Simulation summary

KSbO3 (R-3) | DFT-r2SCAN | atomic volume: 15 A^3/atom; vs expt.: volume = 15.11 Å³/atom (diffraction)
orthorhombic FeCoB (Ima2) | PET-OMat-S (machine-learned potential) | atomic volume: 9 A^3/atom
tetragonal titanium dioxide (P42/nmc) | DFT (LDA) | atomic volume: 9 A^3/atom; vs expt.: TiO2 (P42/mnm): volume = 10.41 Å³/atom (diffraction)
cubic CdNi2O4 (Fd-3m) | SevenNet-0 (machine-learned potential) | atomic volume: 12 A^3/atom
monoclinic SnPtSe4 (C2/m) | rev-vdW-DF2 | atomic volume: 24 A^3/atom
delta′-LiAl3 (Pm-3m) | DFT-r2SCAN | atomic volume: 16 A^3/atom
tetragonal gallium antimonide (I-4m2) | DFT-PBE | atomic volume: 25 A^3/atom
rhombohedral In2Ga2PAs3 (R3m) | DFT (LDA) | atomic volume: 24 A^3/atom
cubic zinc telluride (F-43m) | Stillinger-Weber (force field) | atomic volume: 28 A^3/atom; vs expt.: volume = 28.22 Å³/atom (diffraction)
trigonal CdZnSe2 (P3m1) | DFT-PBE | atomic volume: 27 A^3/atom
trigonal Mg3LiAu2 (P-3m1) | DFT-PBEsol | atomic volume: 17 A^3/atom
alpha-tin selenide | optB88-vdW | atomic volume: 30 A^3/atom; vs expt.: SnSe (Fm-3m): volume = 27.27 Å³/atom (diffraction)
rammelsbergite (nickel diarsenide) (Pnnm) | DFT-PBEsol | atomic volume: 16 A^3/atom; vs expt.: volume = 16.29 Å³/atom (diffraction)
hexagonal germanium dioxide (P6422) | PBE+D3(BJ) | atomic volume: 17 A^3/atom; vs expt.: GeO2 (P42/mnm): volume = 9.26 Å³/atom (diffraction)
orthorhombic silica (Pna21) | DFT-PBE | atomic volume: 15 A^3/atom; vs expt.: SiO2 (P3121): volume = 12.56 Å³/atom (diffraction)
Al2NAs (P3m1) | DFT-r2SCAN | atomic volume: 16 A^3/atom
monoclinic NaScZn4N4 (P2/m) | DFT-PBEsol | atomic volume: 11 A^3/atom
NbVO5 (Cm) | PET-OMat-S (machine-learned potential) | atomic volume: 14 A^3/atom
TiSi (Cmmm) | r2SCAN+rVV10 | atomic volume: 14 A^3/atom
Hf2SnS6 (C2/m) | optB88-vdW | atomic volume: 23 A^3/atom
trigonal HgZnS2 (P3m1) | PET-MAD-S 1.6 (machine-learned potential) | atomic volume: 23 A^3/atom
rhombohedral MoW2C3 (R32) | DFT-PBE | atomic volume: 10 A^3/atom
rhombohedral Sn2SeTe (R-3m) | PET-OMAD-S (machine-learned potential) | atomic volume: 29 A^3/atom
YScIn2N4 (Pmm2) | PET-OMat-S (machine-learned potential) | atomic volume: 13 A^3/atom